Simulation summary

Zr3TiN4 (space group R-3m), -3% biaxial strain in the (0001) plane
functional: LAK
electronic density of states near the Fermi level (within about 0.2 eV): 0.330 states/eV per atom
strain energy per atom: 31.72 meV/atom
average in-plane stress (σ_xx + σ_yy)/2 (tensile > 0): -14.84 GPa

Ge4 O5 (space group I4/m)
functional: DFT (LDA)
remark: doubtful: it relaxed to a cell whose proportions differ from the given one's by over 8%
electronic density of states near the Fermi level (within about 0.2 eV): 0.193 states/eV per atom

bcc germanium, at 0.5 GPa
functional: DFT-PBE
unit-cell edge length a: 3.369 Å
crystallographic density D_x: 6.310 g cm⁻³
average nearest-neighbor distance: 2.917 Å
average distance from the Ge site to its 8 nearest neighbors: 2.917 Å
expt.: Ge (fcc, Fd-3m) at ambient pressure: density 5.32 g/cm³ (293 K)

Hf1 Ni2 O6 Ti1 (space group R3), -0.8% biaxial strain in the (0001) plane
functional: PET-OMat-S (machine-learned potential)
strain energy per atom: 1.672 meV/atom
average in-plane stress (σ_xx + σ_yy)/2 (tensile > 0): -3.044 GPa

MgZnO2 (space group Cm), +0.75% biaxial strain in the (001) plane
functional: DFT (LDA)
strain energy per atom: 0.742 meV/atom
average in-plane stress (σ_xx + σ_yy)/2 (tensile > 0): 1.349 GPa

Al3 As2 Sb1 (space group I4̄m2)
functional: DFT-PBE
C13: 42.54 GPa
C33: 92.00 GPa
C44: 45.32 GPa
Hill-averaged Poisson ratio: 0.247
calculated Vickers hardness (empirical relation): 5.465 GPa
v_L (polycrystal): 5.333 km/s

TaSiC2 (space group P3m1), +3% biaxial strain in the (0001) plane
functional: DFT-PBE
out-of-plane strain normal to (0001): -1.814 %

Mg1 Pb1 S2 (space group Cm)
functional: rev-vdW-DF2
enthalpy of formation: -0.90 eV atom⁻¹

N5 Ta1 V4 (space group R3̄m), at 8 GPa
functional: SevenNet-0 (machine-learned potential)
remark: doubtful: it relaxed to a cell whose proportions differ from the given one's by over 8%
volume: 8.8 Å³ per atom

TiB (space group Pnma), +3% biaxial strain in the (100) plane
functional: DFT-PBE
electronic density of states near the Fermi level (within about 0.2 eV): 0.563 states/eV per atom
strain energy per atom: 26.59 meV/atom
average in-plane stress (σ_xx + σ_yy)/2 (tensile > 0): 12.68 GPa

Co1 Cu1 Sn2 (space group Pmn2₁)
functional: DFT-r2SCAN
remark: doubtful: it includes the strain energy of another functional's geometry
enthalpy of formation: 0.16 eV atom⁻¹

Ag7 Cu1 Ni4 Sn4 (space group Pm), +2% biaxial strain in the (010) plane
functional: DFT-r2SCAN
electronic density of states near the Fermi level (within about 0.4 eV): 0.426 states/eV per atom

chromium diantimonide (space group Fdd2), -1.5% biaxial strain in the (010) plane
functional: PET-OMat-S (machine-learned potential)
volume: 23.1 Å³ per atom
expt.: unstrained CrSb2 (Pnnm): volume 22.59 Å³/atom (diffraction)

Co5 Ir1 Nb2 (space group Amm2)
functional: DFT-r2SCAN
electronic density of states near the Fermi level (within about 0.2 eV): 0.790 states/eV per atom

ZrSSe, sheet, +1% biaxial strain in its plane
functional: DFT-PBEsol
remark: doubtful
electron affinity (EA): 5.21 eV

theta-alumina, +2% biaxial strain in the (001) plane
functional: DFT-PBE
strain energy per atom: 9.258 meV/atom
average in-plane stress (σ_xx + σ_yy)/2 (tensile > 0): 7.575 GPa

B6N5As (space group Cm)
functional: DFT-r2SCAN
average distance from the As site to its 4 nearest neighbors: 1.881 Å

TiRuCN (space group R3m)
functional: DFT-r2SCAN
electronic density of states near the Fermi level (within about 0.2 eV): 0.587 states/eV per atom
mean Fermi velocity ⟨v_F⟩: 2.747 10⁵ m/s

yttrium orthoaluminate (space group R3̄)
functional: DFT-PBE
volume: 11.5 Å³ per atom
expt.: YAlO3 (P63/mmc): volume 12.34 Å³/atom (diffraction)

Sb2Se3, sheet
functional: r2SCAN+D3(BJ)
electron affinity (EA): 4.65 eV

Co1 F6 Li3 (space group R3̄)
functional: revPBE
max. atomic spin moment m_s: 3.108 Bohr magnetons

Ag3 Ge1 La3 Si2 (space group P6̄), +1% biaxial strain in the (0001) plane, other dimensions held
functional: DFT-PBEsol
strain energy per atom: 2.150 meV/atom
average in-plane stress (σ_xx + σ_yy)/2 (tensile > 0): 1.626 GPa

SrPbTi2O6 (space group I-42m), +1% biaxial strain in the (001) plane, other dimensions held
functional: PET-OMAD-S (machine-learned potential)
strain energy per atom: 2.679 meV/atom
average in-plane stress (σ_xx + σ_yy)/2 (tensile > 0): 3.639 GPa

GeInSbSe4 (space group I-4m2), on the lattice of GeBiSbSe4
functional: DFT-PBE
calculated band-gap energy: 0.00 eV